First-principles data

LaAgZn2Al (space group Imm2); DFT-HSE06; computed band gap 0.0 eV
MgIn2O4 (space group Fd-3m), on the lattice of CdIn2O4; LAK; computed band gap 2.3 eV
NaLiZnPbSe4 (space group Pc, no. 7); DFT-PBEsol; computed band gap 0.7 eV
potassium yttrium sulfide (KYS2) (space group R3m, no. 160); DFT-HSE06; computed band gap 3.5 eV [measured: KYS2 (R-3m): optical gap 4.01 eV (at room temperature, from photoluminescence excitation spectra, on an Eu-doped single crystal)]
sodium silver chloride (Na2AgCl3) (space group Immm, no. 71), -1% equibiaxial strain in (001); DFT-PBEsol; computed band gap 2.3 eV
CuAuTe2 (space group P3m1); HSEsol+SOC; computed band gap 0.0 eV
Mg2SiO4 (space group Cmc2_1, no. 36); HSE12; computed band gap 7.3 eV [measured: Mg2SiO4 (forsterite, Pnma): optical gap 7.5 eV (single crystal, onset of absorption, possibly excitonic, band gap may be higher, optical transmission)]
Zn2SnTe2Se2 (space group P2, no. 3), at 4 gigapascals; DFT-r2SCAN (remark: doubtful: the gap is so narrow that the bands may be crossed or inverted); computed band gap 0.1 eV